Calculated properties

RbMnAs (P4/nmm, #129) by r²SCAN+rVV10 and HSE06 → high-frequency dielectric constant 6.66, phonon contribution to the static permittivity 2.98, refractive index 2.58, Δn 0.425, sub-gap reflectivity R 0.195, electronic polarizability 12.2 Å³ per formula unit
Ca₆GaN₅ (P6₃/mcm, #193) by DFT (r2SCAN) → first-neighbor distance r(Ga–N) 1.86 Å, first-neighbor distance r(Ca–N) 2.41 Å
LiCaMgSiN₃ (C2/m, #12), holes in the valence band by r²SCAN + SOC → 600 K Seebeck coefficient when doped to 1e+18 carriers per cubic centimeter 652 uV/K, 600 K Seebeck coefficient when doped to 1e+19 carriers per cubic centimeter 455 uV/K, 600 K Seebeck coefficient when doped to 1e+20 carriers per cubic centimeter 262 uV/K, 600 K Seebeck coefficient when doped to 1e+21 carriers per cubic centimeter 108 uV/K
Ca₂SnO₄ (Imma, #74), temp. 300 K by DFT (r2SCAN) → wavenumber below which vibrational modes carry 50% of the heat current 65 1/cm, wavenumber below which vibrational modes carry 90% of the heat current 187 1/cm
SmPO₄ (P6₄22, #181) by DFT (r2SCAN) → atomic volume 15.0 A^3/atom; vs observed: SmPO4 (P21/c): volume = 11.85 Å³/atom (diffraction)
Ca₅P₈ (C2/m, #12), temp. 300 K by DFT (r2SCAN) → frequency ω at which the normalized cumulative κ_L of 100 nm grains reaches 50% 100 1/cm, frequency ω at which the normalized cumulative κ_L of 100 nm grains reaches 90% 204 1/cm
GeMoO₄ (I4₁md, #109) by r²SCAN+U and HSE06 → high-frequency dielectric constant 6.92, phonon contribution to the static permittivity 10.6, refractive index 2.63, Δn 0.219, sub-gap reflectivity R 0.202, electronic polarizability 9.93 Å³ per formula unit
Hg₂TeO₃ (Pma2, #28), electron carriers by HSE06 + SOC → largest ratio of power factor to scattering time at 300 K 9.5 ×10¹⁰ W/(m K² s), largest ratio of power factor to scattering time at 600 K 27 ×10¹⁰ W/(m K² s), largest ratio of power factor to scattering time at 900 K 49 ×10¹⁰ W/(m K² s)
K₂PtC₂ (P-3m1, #164), temp. 600 K by DFT (r2SCAN) → wavenumber below which vibrational modes carry 50% of the heat current 57 1/cm, wavenumber below which vibrational modes carry 90% of the heat current 453 1/cm
ZnAl₂S₄ (Fd-3m, #227), electron carriers by r²SCAN + SOC → largest ratio of power factor to scattering time at 300 K 8.6 ×10¹⁰ W/(m K² s), largest ratio of power factor to scattering time at 600 K 28 ×10¹⁰ W/(m K² s), largest ratio of power factor to scattering time at 900 K 54 ×10¹⁰ W/(m K² s)
D024 ZrPt3 (P63/mmc), electrons by r²SCAN + SOC (remark: The undoped crystal's own electrons and holes change the coefficient by 10 μV/K or more up to 10²¹ per cm³ at 300 K, up to 10²¹ at 600 K and up to 10²¹ at 900 K, and the second set's often at heavier doping and lower temperature too. Those values, of which some even have their sign reversed, hang on the overlap, and on giving electrons and holes the same relaxation time. HSE06 gives these bands no gap) → 600 K Seebeck coefficient when doped to 1e+18 carriers per cubic centimeter -6 uV/K, 600 K Seebeck coefficient when doped to 1e+19 carriers per cubic centimeter -6 uV/K, 600 K Seebeck coefficient when doped to 1e+20 carriers per cubic centimeter -6 uV/K, 600 K Seebeck coefficient when doped to 1e+21 carriers per cubic centimeter -4 uV/K
CsBeF₃ (Pnma, #62), electron carriers by r²SCAN + SOC → largest ratio of power factor to scattering time at 300 K 3.0 ×10¹⁰ W/(m K² s), largest ratio of power factor to scattering time at 600 K 8.8 ×10¹⁰ W/(m K² s), largest ratio of power factor to scattering time at 900 K 16 ×10¹⁰ W/(m K² s)
InAlS₂ (C2/c, #15) by r²SCAN + SOC (remark: The undoped crystal's own electrons and holes change the coefficient by 10 μV/K or more up to 10¹⁸ per cm³ at 600 K and up to 10¹⁹ at 900 K, and the second set's often at heavier doping and lower temperature too. Those values hang on the gap, and on giving electrons and holes the same relaxation time. r2SCAN usually makes a gap too narrow. HSE06 gives these bands a gap of 0.92 eV) → intrinsic thermopower at 600 K -170 uV/K, intrinsic thermopower at 900 K -124 uV/K
La2(SeO3)3 (Pnma) by DFT (r2SCAN) → averaged La self-IFC 158 N/m, averaged Se self-IFC 558 N/m, averaged O self-IFC 216 N/m
KAgCO3 (Pcca) by DFT (r2SCAN) → electron Fröhlich coupling constant 4.22, binding energy of the electron polaron 167 meV, polaron mass for electrons 5.8 m₀, valence-band Fröhlich constant 6.65, mean LO phonon frequency ω_LO 38 meV
chalcopyrite BeSnAs₂, temp. 300 K by DFT (r2SCAN) → median free path of the heat carriers 230 nm, median v_g (heat carriers) 2.4 km/s, median τ_ph (heat carriers) 94 ps